Simulation summary

* Ca4MgSe5 in R-3m, (10-17) facet, terminated by half a layer of Se over Ca, Se, Ca, Se and Mg, from the bulk band edges: r2SCAN+rVV10 electron affinity 2.69 eV
* KLaS2 in R-3m, Mg on La's site: r2SCAN+rVV10 with HSE06 band edges emission width at 300 K (electron capture at charge 0) 0.56 eV
* Gd(NO3)(OH)2 in P21, (100) facet, terminated by 2 O over H, from the bulk band edges: r2SCAN+rVV10 electron affinity 3.53 eV
* Pt2ZrAl in P63/mmc, (10-11) facet, terminated by Zr over Pt: r²SCAN work function 3.59 eV
* BaPt2Ga2 in P21/c, (110) facet, terminated by Ba over BaGa: r²SCAN tensile surface stress averaged over directions 0.1 N/m
* KCrV2O7 in P2/c, (11-2) facet, terminated by half a layer of O over half a layer of O and O, from the bulk band edges: HSE electron affinity 4.64 eV
* natrotantite (Na2Ta4O11), substitutional Ti impurity at the Ta site (Ti_Ta), site multiplicity 18, Wyckoff letter e, coordinates 0.36 0 0.25: r2SCAN with HSE06 band edges transition level above valence band (-1/-2) 4.57 eV, transition level below conduction band (-1/-2) 0.44 eV
* LiNbO3-type ZnSnO3 in R3c, Zn vacancy defect (v_Zn): r2SCAN with HSE06 band edges (remark: further charges may be stable) transition level above valence band (+3/+2) 0.53 eV, transition level below conduction band (+3/+2) 2.61 eV, transition level above valence band (+2/-1) 1.03 eV, transition level below conduction band (+2/-1) 2.11 eV, transition level above valence band (-1/-2) 1.37 eV, transition level below conduction band (-1/-2) 1.77 eV
* hexagonal La2O2S in P-3m1: r²SCAN volume 19.9 Å³/atom; vs experiment: volume 19.70 Å³/atom (diffraction)
* BaNi in P63/mmc: r2SCAN+rVV10 computed layer band gap 0.00 eV
* Ba3HfF10 in Cmcm, Ba on Hf's site: r2SCAN with HSE06 band edges emission width at 300 K (electron capture at charge -1) 0.52 eV
* GaSb0.889P0.111 in F-43m, random alloy: HSE computed band gap with spin-orbit coupling 0.72 eV, computed gap bowing 1.86 eV